Calculated properties

Crystal & Space group & Case & Theory & Remark & Result & experiment \\
\hline
rhombohedral As4 P3 S1 Y8 & #166 & - & r2SCAN & - & lattice constant a 8.110 angstrom; c 19.86 angstrom & - \\
epsilon-Ag$_{3}$Sn & - & - & PBEsol & - & enthalpy of formation -0.05 eV per atom & formation enthalpy = -18.8 kJ/mol (extrapolated from measurements at 327 to 427 K, at 298 K, by electromotive force measurements) \\
orthorhombic ordered Ge$_{0.75}$Si$_{0.25}$ & #59 & Sn substituting for Si, doped with 25% tin & LDA & - & calculated energy gap between occupied and unoccupied states 0.000 eV & - \\
hexagonal Mg$_{3}$BN$_{3}$ & - & Se substituting for N (5-fold site), sublattice concentration 1/24 & r2SCAN & doubtful & substitutional energy 1.85 eV & - \\
orthorhombic Bi1 Cl1 F2 & #63 & (001)-oriented surface, 3.6 Å thin film & r2SCAN & - & ionization energy 8.31 eV & - \\
BaCd & Pm-3m & (110) surface, 5.9 Å film & TASK & - & mean density of states in a window of roughly ±0.2 eV centred on E$_{F}$ 0.901 states/eV per atom & - \\
Cs2Rh2Se3S & Cm & - & MACE-MPA-0 (machine-learned potential) & - & enthalpy of formation -0.64 eV per atom & - \\
cubic Au1 Cu1 Sn1 & #216 & neutral antisite Au on the Cu sublattice, 24-atom cell, chemical potentials of the pure elements & r2SCAN & - & formation energy 0.02 eV & - \\
trigonal Cd4 Hg2 Se5 Te1 & #156 & Al substituting for Hg (site 2 of 2), sublattice concentration 1/6 & r2SCAN & - & lattice constant a 4.404 angstrom; c 21.41 angstrom; doped-site bond distance d$_{avg}$, averaged over the 4 nearest neighbours 2.433 angstrom; ΔV/V (per-atom volumes) -0.543 % & - \\
rhombohedral Cr1 N2 W1 & #160 & (11$\bar{2}$0)-oriented surface, 7.1 Å thin film & HISS & not the ground state & net magnetic moment μ 1.00 μB per atom & - \\
PtAu5Sn6Sb6 & P1 & middle pair & r2SCAN & doubtful & mean density of states in a window of roughly ±0.4 eV centred on E$_{F}$ 0.460 states/eV per atom & - \\
monoclinic Ni2 Sc2 Si1 & #15 & (010)-oriented surface, 10.0 Å thin film & vdW-DF3-opt2 & - & calculated energy gap 0.00 eV & - \\
tetragonal C1 Hf1 N2 Zr2 & #139 & - & MS-B86bl & - & mean density of states in a window of roughly ±0.2 eV centred on E$_{F}$ 0.255 states/eV per atom & - \\
monoclinic C1 Si5 & #10 & Sb substituting for Si (site 3 of 5), sublattice concentration 1/20 & LDA & - & mean density of states in a window of roughly ±0.4 eV centred on E$_{F}$ 0.124 states/eV per atom & - \\
triclinic Cd1 Hg7 S3 Te5 & #1 & neutral S-site vacancy (site 2 of 3), 32-site supercell & HSE12 & - & calculated largest gap near E$_{F}$ 1.299 eV; calculated energy gap between occupied and unoccupied states 1.299 eV & - \\
monoclinic Pd5 Ta1 & #10 & - & BEEF-vdW & - & mean density of states in a window of roughly ±0.4 eV centred on E$_{F}$ 0.528 states/eV per atom & - \\
orthorhombic Ga1 O1 Sc3 & #63 & (110)-oriented surface, 6.4 Å thin film & r2SCAN+D3(BJ)-ATM & - & mean density of states in a window of roughly ±0.2 eV centred on E$_{F}$ 0.948 states/eV per atom & - \\
Cd2Zn3Te5 & Cm & - & vdW-DF3-opt1 & - & calculated largest gap near E$_{F}$ 0.767 eV; calculated energy gap between occupied and unoccupied states 0.767 eV & Cd0.4Zn0.6Te (alloy, zincblende, F-43m): optical gap = 1.7 eV (film, direct, thermally evaporated, annealed at 400 C in Ar, UV-VIS-NIR spectroscopy) \\
CsNa5Bi2 & P3m1 & (11-20) surface, 5.4 Å film & N12-SX & - & calculated energy gap 0.48 eV & - \\
Re1 Se1 Te1 & - & As substituting for Se (site 1 of 2) in a sheet, sublattice concentration 1/12 & PET-MAD-S 1.6 (machine-learned potential) & - & substitutional energy 0.61 eV & - \\
MgZrRhGa & F-43m & - & r2SCAN & - & index of refraction at 193 nm 1.336; extinction coefficient k at 193 nm 2.075 & - \\
monoclinic O6 Ta2 Zn1 & #5 & - & PBEsol & - & hole eff. mass (directional harmonic avg.) 1.914 m0; Hill-averaged shear modulus G$_{H}$ 53.89 GPa; modulus of elasticity (Hill average) 138.8 GPa; highest phonon frequency at q = 0 for the cell used in the calculation 869.4 1/cm; median optical excitation energy 7.622 eV; ν (Hill average) 0.288 & - \\
monoclinic ordered Sn$_{0.1875}$Ge$_{0.0625}$Si$_{0.75}$ & #8 & neutral antisite Sn on the Si sublattice (site 5 of 12), 32-atom cell, chemical potentials of the pure elements & PBEsol & doubtful: it relaxed to a cell whose proportions differ from the given one's by over 8% & formation energy 0.64 eV & - \\
Y3CoTe & P21/m & (110) surface, 10.4 Å film & r2SCAN & - & mean density of states in a window of roughly ±0.2 eV centred on E$_{F}$ 0.860 states/eV per atom & - \\